First-principles data

Within vdW-DF-cx, MgW2O6 [Pmn21] is found to have a density of states within about 0.4 eV of the Fermi energy of 0.332 states/eV per atom.
Within B3LYP, C at the N position (site 1 of 3) in Sc4YN5 [R-3m, no. 166] (sublattice concentration 1/15) (remark: doubtful) is found to have a total magnetization of the cell of 0.333 Bohr magnetons and a highest spin moment of any atom of 0.132 Bohr magnetons.
The (10-10) surface of MoHfSi [P-62m, no. 189] (film 18.2 angstroms in thickness) was studied in DFT-r2SCAN, where its calculated energy gap equals 0.00 eV.
In the lab, CrSi2 (P6222) shows a band gap of 0.35 eV. CrSi2 [Fddd, no. 70] was studied in sX-LDA, where its calculated largest gap near EF equals 0.338 eV and its calculated energy separation between the highest filled and lowest empty states equals 0.338 eV.
Within r2SCAN+D4+SOC, ordered Cs0.5K0.5ZnAs [P-3m1, no. 164] is found to have a hole effective mass (harmonic mean over directions) of 0.115 m_0.
Cd at the Al position (site 2 of 3) in ordered Ga0.625Al0.375As0.125Sb0.875 [Pmm2, no. 25] (sublattice concentration 1/6) was studied in DFT-r2SCAN (remark: doubtful), where its substitutional energy equals 0.85 eV.
Within DFT-HSE06, Au at the Zn position (site 2 of 2) in ZnRh3 [R-3m, no. 166] (sublattice concentration 1/9) (remark: doubtful: it includes the strain energy of another functional's geometry) is found to have a substitutional energy of 1.81 eV.
The (010) surface of SnSrS2 [Pmn21, no. 31] (film 11.8 angstroms in thickness) was studied in DFT-HSE06, where its EA equals 1.97 eV.